First-principles data

| compound | space group | case | method | remark | result | experimental value |
|---|---|---|---|---|---|---|
| MgB4 | Pnma | (001) surface, 7.4 Å film | HSE12s | - | ionization potential 3.69 eV | - |
| orthorhombic Hf3Co3Ga | Cmcm | neutral cobalt-site vacancy (V_Co) (9-fold site), 42-atom simulation cell | vdW-DF2 | - | near-Fermi-level density of states (DOS, window half-width ≈ 0.4 eV) 0.872 states/eV per atom | - |
| tetragonal LuB2C2 | P4/mbm | - | PBEsol | - | atomic volume 9.5 Å³/atom | volume 9.76 Å³/atom (diffraction) |
| tetragonal YAg2Al2 | P4/nmm | (110) facet, 4.2-Å-thick slab | PBEsol | doubtful | near-Fermi-level density of states (DOS, window half-width ≈ 0.2 eV) 0.892 states/eV per atom | - |
| zinc-blende MgTe | - | substitutional phosphorus impurity at the magnesium site (P_Mg), on 1 of 16 sublattice sites | TASK | - | computed widest DOS gap near the Fermi level E_F 1.085 eV; computed energy of the lowest unoccupied state relative to the highest occupied state 1.085 eV | undoped MgTe (F-43m): band gap 3.5 eV (quoted in the Experimental column of Table 1) |
| hexagonal Ti5Si3 | - | substitutional antimony impurity at the silicon site (Sb_Si), on 1 of 18 sublattice sites | r²SCAN+SOC | - | near-Fermi-level density of states (DOS, window half-width ≈ 0.4 eV) 0.660 states/eV per atom | - |
| Pt2Se3Te | - | 2D sheet | HSEsol | - | ionization potential 5.60 eV | - |
| tetragonal MnAuZn6 | P4/mmm | - | vdW-DF-cx | - | near-Fermi-level density of states (DOS, window half-width ≈ 0.4 eV) 0.336 states/eV per atom; largest on-site spin moment 3.108 μB | - |
| trigonal GaB3N3P | P3m1 | - | r²SCAN+rVV10 | - | reciprocal of the direction-averaged inverse hole effective mass 0.344 mₑ | - |
| La4GaSn3 | Pmm2 | Pb substituting for Sn (site 2 of 3), 1 in 12 | vdW-DF-cx | - | near-Fermi-level density of states (DOS, window half-width ≈ 0.4 eV) 0.863 states/eV per atom | - |
| trigonal Ti2CF2 | P-3m1 | 2D sheet, 1 layer thick | r²SCAN+D3(BJ) | - | near-Fermi-level density of states (DOS, window half-width ≈ 0.2 eV) 0.354 states/eV per atom | - |
| orthorhombic Au12AgIn3 | Amm2 | neutral silver on the indium site (Ag_In) (site 1 of 2), pure-element reservoirs, 32-atom supercell | HSE06 | doubtful: it includes the strain energy of another functional's geometry | ΔE_f 0.47 eV | - |